DFT results

Formula	Space group	Case	Functional	Remark	Result	measured
Ba4MgIn	P4/mmm	-	r2SCAN	without LO-TO splitting	top optical phonon 161 cm⁻¹	-
TiZr2Al	P4/mmm	-	r2SCAN	-	volume 19.9 Å³ per atom	-
IrNaSe2	R-3m	-	PBEsol	without LO-TO splitting	top optical phonon 220 cm⁻¹	-
YZn2SbO6	R3	-	PBEsol	-	lowest optical phonon at the zone centre (negative if imaginary) 83.64 cm⁻¹; mean electronic relative permittivity 4.496; long-wavelength refractive index (mean over directions) 2.120; birefringence (extraordinary less ordinary index) -0.038	-
Zr3TiSSe7	P3m1	+1% biaxial strain in the (0001) plane	LDA	-	density of states within about 0.4 eV of the Fermi level 0.261 states/eV per atom; energy relative to the unstrained cell 1.831 meV/atom; mean in-plane stress, positive in tension 1.329 GPa	-
Al2PtHf6	P-62m	at 2 GPa	r2SCAN	-	lattice constant a 7.880 Å; lattice constant c 3.319 Å; density 12.28 g/cm³; mean distance to the nearest neighbour 2.818 Å; shortest distance from Pt to its first shell of neighbours 2.685 Å; longest distance from Pt to its first shell of neighbours 2.685 Å	Al2PtHf6 (P-62m) at ambient pressure: a = 7.905, c = 3.344 Å (polycrystal, X-ray powder diffraction)
CsCl-type KH	Pm-3m	+2.4% biaxial strain in the (001) plane, other dimensions held	r2SCAN+D4	-	calculated band gap 2.72 eV	-
InAg6Al	P4/mmm	-	r2SCAN+D3(BJ)	-	volume 17.1 Å³ per atom	-
BeZn2SeTe2	P63mc	-	PBEsol	-	volume 24.1 Å³ per atom	-
AuYSO	Cm	-	PBEsol	-	volume 20.0 Å³ per atom	-
TiCoCu	Cmcm	-	BEEF-vdW	-	energy of formation -0.24 eV per atom	-
zincblende GaN	-	+1.2% biaxial strain in the (110) plane	PBEsol	without LO-TO splitting	top optical phonon 525 cm⁻¹	unstrained GaN (F-43m): highest zone-centre phonon = 552 cm⁻¹